Q: What does TASK give for monoclinic PtHgCl<sub>6</sub> in C2/m, #12 (+3% uniaxial strain along [001])?
A: The computed minimum direct band gap is 1.908 eV.

Q: What does DD-r2SCANH give for GaAl2P2Sb in I-4m2?
A: The computed minimum direct band gap is 1.856 eV.

Q: What does r2SCAN+D4 give for two-layer pseudowollastonite (CaSiO3) in C2/c (+1% biaxial strain in the (001) plane)?
A: The computed minimum direct band gap is 5.474 eV.

Q: What does HISS give for In3AlAs4 in R3m?
A: The computed minimum direct band gap is 1.272 eV.

Q: What does HSE06 hybrid DFT give for monoclinic BiZn<sub>3</sub>I<sub>3</sub> in Pm, #6 (on the lattice of Zn3SbI3)?
A: The computed minimum direct band gap is 1.104 eV.

Q: What does DFT (PBEsol) give for orthorhombic InSc<sub>2</sub>N<sub>3</sub> in Immm, #71 (at 5 GPa)?
A: The computed minimum direct band gap is 1.571 eV.

Task: estimate the HSE06 hybrid DFT result for orthorhombic Al<sub>5</sub>GaP<sub>6</sub> in C222, #21.
Answer: computed minimum direct band gap 2.303 eV

Task: estimate the LC-ωPBE+SOC result for Sr4Ti3O10 in I4/mmm (-0.5% biaxial strain in the (001) plane).
Answer: computed minimum direct band gap 8.860 eV

Q: What does DFT (PBEsol) give for Ge4Si in R3m?
A: The computed minimum direct band gap is 0.303 eV.
In the lab, Si0.2Ge0.8 (hexagonal (lonsdaleite, 2H) random alloy, P63/mmc) shows a band gap of 0.57 eV (nanostructure, 4 K, photoluminescence).

Q: What does DD-r2SCANH give for orthorhombic Zn<sub>3</sub>PbSeTe<sub>3</sub> in Pmm2, #25?
A: The computed minimum direct band gap is 2.404 eV.

Task: estimate the vdW-DF2 result for cubic LiCsSO<sub>4</sub> in F-43m, #216.
Answer: computed minimum direct band gap 4.743 eV

Q: What does GLLB-SC give for the rubidium potassium indium bromide Rb2KInBr4 in P2/m (under uniaxial strain of +1% in the [001] direction)?
A: The computed minimum direct band gap is 5.371 eV.

Q: What does DFT-LDA give for CdMg3ZnS2Te3 in Cm (-2.4% biaxial strain in the (001) plane)?
A: The computed minimum direct band gap is 1.135 eV.

Q: What does DFT (PBEsol) give for RaAs2O6 in P-31m?
A: The computed minimum direct band gap is 3.633 eV.

Task: estimate the HSE06 hybrid DFT result for monoclinic ZnNaKS<sub>2</sub> in C2/c, #15.
Answer: computed minimum direct band gap 3.416 eV, orientationally averaged effective hole mass (harmonic average) 1.206 m₀, G<sub>Hill</sub> 7.33 GPa, aggregate Young's modulus Y (VRH) 20.29 GPa, VRH Poisson's ratio 0.384 and speed of sound (longitudinal, polycrystalline) 3.900 km/s

Q: What does DFT (PBEsol) give for tetragonal V<sub>2</sub>ScYO<sub>8</sub> in I-4, #82 (+0.75% biaxial strain in the (001) plane)?
A: The computed minimum direct band gap is 2.531 eV.

Q: What does revPBE0 give for tetragonal CsKO in P4/nmm, #129?
A: The computed minimum direct band gap is 3.194 eV.

Task: estimate the HSE06 hybrid DFT result for hexagonal Li<sub>10</sub>N<sub>3</sub>Br in P-6m2, #187.
Answer: computed minimum direct band gap 2.825 eV

Task: estimate the DD-r2SCANH result for trigonal Ac<sub>2</sub>O<sub>3</sub> in P-3m1, #164.
Answer: computed minimum direct band gap 6.194 eV

Task: estimate the r2SCAN meta-GGA result for tetragonal CuPS<sub>3</sub> in P4<sub>2</sub>/mnm, #136.
Answer: computed minimum direct band gap 1.514 eV
Experiment gives it a band gap of 2.2 eV (298 K, UV-vis diffuse reflectance).

Task: estimate the HISS+SOC result for rhombohedral ZnCd<sub>4</sub>S<sub>4</sub>Se in R3m, #160 (+2.4% biaxial strain in the (0001) plane).
Answer: computed minimum direct band gap 2.362 eV

Q: What does DD-RSH-CAM give for monoclinic NbTaSn<sub>2</sub>O<sub>7</sub> in Cm, #8 (+2% uniaxial strain along [001])?
A: The computed minimum direct band gap is 3.318 eV.

Task: estimate the ωB97X result for rhombohedral InAuS<sub>2</sub> in R-3m, #166.
Answer: computed minimum direct band gap 6.554 eV

Task: estimate the mBEEF result for ZnGeO3 in C2/m.
Answer: computed minimum direct band gap 2.299 eV